Q: What does r2SCAN meta-GGA give for a germanium atom occupying an antimony lattice site in Hf$_{2}$CSb [R$\bar{3}$m] (1-in-7 replacement)?
A: The substitution energy is 0.00 eV.

Q: What does r2SCAN+SOC give for LuRhSn [P-62m]?
A: The density of states within about 0.2 eV of the Fermi level is 0.546 states/eV per atom.

Task: estimate the HSE06 hybrid DFT result for the (001) surface of RuP3 [P-1] (18.1 Å film) (remark: doubtful).
Answer: work function 5.22 eV

Q: What does MACE-MPA-0 (machine-learned potential) give for the (001) surface of TaRh [Pmma] (slab thickness = 9.6 Å)?
A: The surface energy is 2.15 J/m².

Q: What does r2SCAN meta-GGA give for Al substituting for Co in IrCoGa2 [P4/mmm] (1 in 8) (remark: doubtful)?
A: The substitution energy is 1.19 eV.

Task: estimate the MS2 result for ZnSiO$_{3}$ [R3c] (remark: doubtful: it includes the strain energy of another functional's geometry).
Answer: formation energy -2.00 eV per atom
As measured, ZnSiO3 (phase not stated) has a formation enthalpy of -1260 kJ/mol, or -2.612 eV/atom (298 K).

Q: What does HSE06 hybrid DFT give for MgIn$_{2}$Po$_{4}$ [I$\bar{4}$2m]?
A: The calculated smallest direct gap is 0.529 eV.

Task: estimate the DFT-LDA result for the (110) surface of CaIr$_{2}$Sn$_{2}$ [P4/nmm] (slab thickness = 8.7 Å) (remark: doubtful: it includes the strain energy of another functional's geometry).
Answer: surface energy 1.21 J/m²

Task: estimate the HSE06 hybrid DFT result for BaMgBiF [P4/nmm].
Answer: lattice constant a 4.655 Å, lattice constant c 9.971 Å, density 5.989 g/cm³, mean distance to the nearest neighbour 2.819 Å and shortest distance between two atoms 2.693 Å
Experimentally, BaMgBiF (P4/nmm) has a = 4.636, c = 9.86 Å (LaOAgS-type (1111) tetragonal, 293 K, powder XRD).

Q: What does DFT-LDA give for a neutral Si vacancy (site 4 of 5) in Sn3Ge4Si5 [Pm] (24-atom cell, from the pure elements) (remark: doubtful: it includes the strain energy of another functional's geometry)?
A: The formation energy is 2.02 eV.

Q: What does HSE06 hybrid DFT give for an iodine atom occupying a chlorine lattice site in Cs$_{4}$HClBr$_{2}$ [P2/m] (1-in-4 replacement)?
A: The calculated widest gap near the Fermi level is 4.118 eV and the calculated gap between filled and empty levels is 4.118 eV.

Q: What does DFT (PBEsol) give for Sc$_{10}$Sb$_{3}$Te$_{3}$ [P$\bar{6}$2m]?
A: The density of states within about 0.4 eV of the Fermi level is 0.792 states/eV per atom.